formula	symmetry	system	lab value	functional	remark	result
RuAl5	P4/mmm	-	-	r²SCAN	-	density 4.287 g/cm³; mean distance to the nearest neighbour 2.671 Å; lattice constant a 2.999 Å; lattice constant c 10.17 Å; mean distance from the Ru site to its 12 nearest neighbours 2.689 Å
orthorhombic hafnium germanide (HfGe)	Pnma	-	-	PET-OMat-S (machine-learned potential)	-	volume 18.6 Å³/atom
orthorhombic RbPSSe2	Immm	-	-	TM	-	volume 28.7 Å³/atom
tetragonal lithium zinc gallium sulfide (LiZn2GaS4)	I-42m	-	-	AM05	-	formation energy -0.87 eV/atom
orthorhombic BaCaAg4Sn4 intermetallic	Cmmm	-	-	r²SCAN	-	mean distance from Ca to its 16 nearest neighbours 3.678 Å
orthorhombic TiIrCu intermetallic	Cmcm	-	-	LDA	-	calculated band gap 0.00 eV
trigonal AlIn5P4As2	P3m1	+2.4% biaxial strain in the (0001) plane, other dimensions held	-	PET-MAD-S 1.6 (machine-learned potential)	without LO-TO splitting	highest zone-center phonon 408 cm-1
orthorhombic sodium silver titanium selenide (Na2Ag2TiSe4)	C222	-	-	MACE-MPA-0 (machine-learned potential)	-	formation energy -0.79 eV/atom
trigonal AlB2N2P	P3m1	-	-	rVV10	-	lowest optical phonon at the zone centre (negative if imaginary) 14.44 cm⁻¹
tetragonal RhNi3 intermetallic	I4/mmm	-	-	PBEsol	-	volume 11.3 Å³/atom
rhombohedral lead hafnium oxide (PbHfO3)	R3m	-	-	LAK	-	formation energy -2.96 eV/atom
BaSrLaNbO6	Cm	-	-	MACE-MPA-0 (machine-learned potential)	-	formation energy -3.13 eV/atom
monoclinic Zn3AgKSO3	Cm	-	-	SOGGA	doubtful: it includes the strain energy of another functional's geometry	formation energy -0.96 eV/atom
wurtzite GaP	-	+0.8% uniaxial strain along [11-20]	GaP (P63mc): band gap 2.19 eV (nanostructure, film, 10 K, photoluminescence excitation)	DD-RSH-CAM	-	calculated smallest direct gap 2.128 eV
rhombohedral YNiMnZn intermetallic	R3m	-	-	r²SCAN	-	formation energy -0.22 eV/atom
trigonal scandium copper sulfide (ScCuS2)	P3m1	-	-	r²SCAN	-	lowest optical phonon at the zone centre (negative if imaginary) 100.3 cm⁻¹
trigonal titanium niobium molybdenum nitride (TiNb2Mo2N5)	P3m1	-	-	PET-OMAD-S (machine-learned potential)	-	formation energy -1.12 eV/atom
monoclinic scandium indium yttrium nitride (Sc2In3YN6)	C2/m	-	-	HSE06	-	calculated band gap 3.06 eV
monoclinic SnSiGe5C	Cm	-	-	r2SCAN+SOC	-	volume 20.5 Å³/atom
tetragonal copper tantalum vanadium telluride (Cu6TaVTe8)	P-4m2	-	-	v2-sregTM	-	electron effective mass 1.30 m_e
orthorhombic TiTaRuAl3 intermetallic	Amm2	-	-	PBEsol	-	volume 15.1 Å³/atom
tetragonal palladium copper bismuth oxide (PdCuBiO)	P4/nmm	-	-	HSE06	-	formation energy -0.22 eV/atom
monoclinic Cd5MgS4Se2	Cm	-	-	AM05	-	formation energy -0.71 eV/atom
Ga2AlPSb2	P3m1	-	-	PET-OMat-S (machine-learned potential)	-	formation energy -0.22 eV/atom